GGA-PBE predicts that Nb5C2N3 (R-3m, rhombohedral) has a bulk modulus of 294 GPa. LDA predicts that Li2AgSn (F-43m, cubic) has an energy of formation of -0.43 eV/atom. GW (G₀W₀@PBE) gives ordered Sn0.5Si0.5O2 (Cmmm, orthorhombic) ([100] axis strained by +1.6%, remaining dimensions unchanged) a theoretical smallest direct gap of 3.854 eV. GW (G₀W₀@PBE) predicts that cubic ZnS has a theoretical smallest direct gap of 3.333 eV. Experimentally, it has a band gap of 3.6 eV (sphalerite, at Γ). LDA (VWN) predicts that SnReSe4 (P2/m, monoclinic) has a density of states within about 0.2 eV of the Fermi level of 0.774 states/eV per atom, a spin polarisation near the Fermi level of 11.65 % and a largest spin moment on one atom of 0.301 μB. GGA-PBE gives a two-dimensional structure of CuZnPCl an energy of formation of -0.16 eV/atom. GW (G₀W₀@PBE) predicts that cubic BP (+1.2% equibiaxial strain in (110)) has a theoretical band gap of 1.88 eV. As measured, unstrained BP (F-43m) has a band gap of 2.0 eV (300 K). GGA-PBEsol predicts that Mn6AgAlC2 (P4/mmm, tetragonal) has a theoretical band gap of 0.00 eV. HSE06 gives LiIn5Se8 (F-43m, cubic) a theoretical smallest direct gap of 0.664 eV. GGA-PBE predicts that Ge3Si (P-6m2) (-1% uniaxial strain along [0001]) has a lowest optical phonon at the zone centre (negative if imaginary) of 48.77 cm⁻¹. PBE0@PBE gives cubic perovskite TlCaF3 a theoretical smallest direct gap of 6.567 eV. LDA gives fcc Cu an elastic constant C44 of 95.32 GPa. When it is measured, the C44 is 75.3 GPa. PET-OMat-S (machine-learned potential) predicts that low-temperature phase MnBi (P63/mmc, hexagonal) (remark: doubtful: it relaxed to a cell whose proportions differ from the given one's by over 8%) has a volume of 23.2 Å³/atom. When MnBi (P63/mmc) is measured, the volume is 24.50 Å³/atom (diffraction). r²SCAN predicts that In2GaSb2As (Imm2) has a volume of 30.7 Å³/atom. vdW-DF-cx predicts that MnFe2PdNi8 (P4mm, tetragonal) has a net moment of 1.19 μB/atom. WC gives ordered GaSe0.5S0.5 (P63mc, hexagonal) (+1.5% equibiaxial strain in (0001)) a theoretical smallest direct gap of 0.770 eV. MACE-MPA-0 (machine-learned potential) gives GeZrO3 (Pm-3m, cubic) a volume of 14.3 Å³/atom. rSCAN gives Cd3BeZnSeTe4 (C222, orthorhombic) a hole mass (harmonic mean over directions) of 0.254 m_e. GGA-PBE predicts that Mo (Im-3m, cubic) has a volume of 15.8 Å³/atom. Experiment gives it a volume of 15.57 Å³/atom (diffraction). LDA predicts that Ti3Ta3Al2C4 (P3m1, trigonal) (+1% equibiaxial strain in (10-10)) has a theoretical band gap of 0.00 eV. GGA-PBE predicts that YScAlInN4 (Cm, monoclinic) (+2.4% axial strain in the [001] direction) has a volume of 12.5 Å³/atom. r²SCAN gives Ru2O3 (C2/c, monoclinic) (remark: doubtful: it includes the strain energy of another functional's geometry) an energy of formation of -0.95 eV/atom. PET-OMAD-S (machine-learned potential) predicts that WTa3N4 (P-3m1, trigonal) (remark: without LO-TO splitting) has a top optical phonon of 600 cm-1. PET-OMat-S+D3(BJ) (machine-learned potential) gives LuNiP (F-43m, cubic) a volume of 16.0 Å³/atom.